Calculated properties

r2SCAN+U run on NiV2O6 [P21/c] finished: volume = 10.2 Å³/atom [observed: NiV2O6 (P-1): volume 10.88 Å³/atom (diffraction)]
DFT-HSE06 run on Zn5SeS4 [I-4m2] finished: calculated least direct gap = 2.96 eV, calculated band gap with spin-orbit coupling = 2.88 eV, density = 4.31 g/cm³, energy above competing phases = 6 meV/atom
DFT-r2SCAN run on ZnZrNb2O8 [P2] finished: bulk modulus = 166 GPa
a fit to the RPA's screening (on r2SCAN's bands) run on K2PaF7 [C2/c] finished: inverse range of the screening = 1.43 Å⁻¹
DFT-r2SCAN run on LaRhGa2 [Cmmm] finished: formation energy = -0.83 eV/atom
DFT-r2SCAN run on Cr23C6-type Co20Al3B6 finished: share of the positive part of the expansion at 300 K that modes with a negative Grüneisen parameter cancel, by r2SCAN = 0.00 %, mean linear thermal expansion at 300 K in the full quasi-harmonic approximation by r2SCAN = 13.2 10⁻⁶/K
DFT-r2SCAN run on In4C3 [R-3m] finished: bulk modulus = 107 GPa
r2SCAN, for the best-conducting or the mean polarisation run on Pa3Ru7P4 [C2/m] (remark: above a zero of ε1 at 0.33 eV that is too damped to count) finished: energy of the lowest plasmon for the best-conducting or the mean polarisation = 18.95 eV
DFT-HSE06 run on Mg3Se2S [Cc], temperature: 300 finished: lattice thermal conductivity along c at 300 K by the Boltzmann equation in HSE06 = 13.10 W/(m K)
r2SCAN, from the optical spectrum run on Pt7Cu5 [Pmm2] finished: plasma energy of the free electrons = 5.27 eV
rev-vdW-DF2 run on Pd2Te3 [R-3m] finished: volume = 23.9 Å³/atom
harmonic phonons in HSE06 (as a correction to r2SCAN's) run on Li2HfS3 [C2/m] finished: mean phonon frequency by HSE06 = 212 cm⁻¹, zero-point energy by HSE06 = 39.4 meV per atom, lowest phonon among the waves that double the cell (negative if imaginary) by HSE06 = 42 cm⁻¹, top of the phonon spectrum by HSE06 = 395 cm⁻¹, root-mean-square displacement of Li along one axis at 0 K by HSE06 = 0.1091 Å, mean force constant of Li by HSE06 = 21.4 N/m